Simulation summary

* Fe5Co4Ni [P4/mmm]: r2SCAN+rVV10 calculated band gap 0.00 eV
* rhombohedral Al2ScInN4 [R3m]: PET-OMAD-S (machine-learned potential) lowest Γ-point phonon frequency excluding acoustic modes (imaginary reported as negative) 117.7 1/cm
* antifluorite Li2O, under biaxial strain of +3.6% in the (110) plane: WC total energy per atom referenced to zero strain 11.38 meV atom⁻¹, mean biaxial stress (tension positive) 5.843 GPa
* tetragonal PdNiSi2 [P4mm]: PBEsol volume 12.7 Å³/atom
* tetragonal AlTaO4 [P-4m2], under 4 GPa: PBE (remark: doubtful) directionally averaged hole effective mass (harmonic mean) 1.024 m0
* h-MgO [P63/mmc]: GW (G0W0 from PBE) calculated lowest direct band-gap energy E_dir 5.795 eV [expt.: MgO (Fm-3m): band gap = 7.8 eV]
* RbTlBr4 [P21/c]: PBEsol D_calc 4.628 g/cm³, average nearest-neighbor distance ⟨d_NN⟩ 2.833 Å, unit cell dimension a 8.221 Å, b 7.345 Å, c 7.424 Å, β (conventional cell) 102.7 °
* tetragonal ZrGeO4 [P-4m2]: LDA (remark: doubtful) directionally averaged hole effective mass (harmonic mean) 1.470 m0
* cubic ZrS2 [Pa-3]: LDA energy per atom referenced to the Fm-3m structure 14.19 meV atom⁻¹
* orthorhombic Ta2O5 [Pmmn], under biaxial strain of +0.75% in the (100) plane: PBE longest O bond length in the first coordination shell 2.241 Å, strain along the (100) plane normal -0.574 %
* InI [Fm-3m]: LDA (remark: doubtful: it includes the strain energy of another functional's geometry) energy per atom referenced to the Cmcm structure 55.46 meV atom⁻¹
* hexagonal MoHfS4 [P-6m2]: rVV10 D(E) averaged from about 0.2 eV below to about 0.2 eV above E_F 0.221 states/eV per atom, modulus of rigidity (Hill average) 22.98 GPa, modulus of elasticity (Hill average) 59.80 GPa, elastic modulus C11 159.9 GPa, elastic modulus C12 63.34 GPa, elastic modulus C13 10.96 GPa
* Bi2O2Se [I4/mmm], +4.5% uniaxial strain along [001], other dimensions held: PBEsol lowest Γ-point phonon frequency excluding acoustic modes (imaginary reported as negative) 12.32 1/cm
* cubic perovskite CsHgF3, under biaxial strain of +2% in the (001) plane: HSE06+D3(BJ) calculated band gap 2.37 eV
* TiSiO4 [Cmmm]: PBE effective mass of electrons 0.84 m0
* tetragonal Ba2TiPbO6 [P4/mmm]: PBEsol Debye temperature derived from elastic moduli 471.3 K